First-principles data

Compound & Symmetry & Case & measured & Method & Result \\
\hline
SrTh(PO$_4$)$_2$ & P$\bar{1}$ & temperature: 300 & - & Boltzmann equation in r²SCAN & mean lattice thermal conductivity in r2SCAN at 300 K 2.32 W/(m K); lattice thermal conductivity in its worst direction at 300 K by the Boltzmann equation in r2SCAN 2.08 W/(m K); ratio of the best direction's lattice thermal conductivity to the worst's at 300 K by the Boltzmann equation in r2SCAN 1.27; mean width of the phonons, as a share of their frequency, in r2SCAN at 300 K 2.3 %; share of the lattice thermal conductivity that is tunnelling between modes at 300 K by the Boltzmann equation in r2SCAN 16 % \\
half-Heusler LiCdSb & - & temperature: 300 & thermal conductivity = 3.2 W/(m K) (polycrystal, 303 K, less the electrons' part, laser flash) & Boltzmann equation in r²SCAN & mean lattice thermal conductivity in r2SCAN at 300 K 4.04 W/(m K); lattice thermal conductivity in its worst direction at 300 K by the Boltzmann equation in r2SCAN 4.04 W/(m K); ratio of the best direction's lattice thermal conductivity to the worst's at 300 K by the Boltzmann equation in r2SCAN 1.00; mean width of the phonons, as a share of their frequency, at 300 K by the Boltzmann equation in r2SCAN 3.2 %; share of the lattice thermal conductivity that is tunnelling between modes at 300 K by the Boltzmann equation in r2SCAN 2 % \\
Zn$_3$GaRhO$_6$ & R3m & - & - & Boltzmann equation in r²SCAN & mean lattice thermal conductivity in r2SCAN at 300 K 28.74 W/(m K) \\
FePS & P2$_1$/c & temperature: 300 & - & Boltzmann equation in r²SCAN & mean lattice thermal conductivity in r2SCAN at 300 K 32.3 W/(m K); lattice thermal conductivity in its worst direction at 300 K by the Boltzmann equation in r2SCAN 29.46 W/(m K); ratio of the best direction's lattice thermal conductivity to the worst's at 300 K by the Boltzmann equation in r2SCAN 1.24; mean width of the phonons, as a share of their frequency, at 300 K by the Boltzmann equation in r2SCAN 0.2 %; share of the lattice thermal conductivity that is tunnelling between modes at 300 K by the Boltzmann equation in r2SCAN 1 % \\
BaHo$_2$O$_4$ & Pnma & temperature: 300 & - & Boltzmann equation in r²SCAN & mean lattice thermal conductivity in r2SCAN at 300 K 6.15 W/(m K); lattice thermal conductivity in its worst direction at 300 K by the Boltzmann equation in r2SCAN 3.91 W/(m K); ratio of the best direction's lattice thermal conductivity to the worst's at 300 K by the Boltzmann equation in r2SCAN 2.47; mean width of the phonons, as a share of their frequency, in r2SCAN at 300 K 2.2 %; share of the lattice thermal conductivity that is tunnelling between modes at 300 K by the Boltzmann equation in r2SCAN 6 % \\
Li$_2$B$_2$Se$_5$ & Cmme & temperature: 300 & - & Boltzmann equation in r²SCAN & mean lattice thermal conductivity in r2SCAN at 300 K 0.87 W/(m K) \\
TaFeAs & F$\bar{4}$3m & temperature: 300 & - & Boltzmann equation in r²SCAN & mean lattice thermal conductivity in r2SCAN at 300 K 27.6 W/(m K) \\
RhIrS$_3$ & R$\bar{3}$ & temperature: 300 & - & Boltzmann equation in r²SCAN & mean lattice thermal conductivity in r2SCAN at 300 K 22.6 W/(m K) \\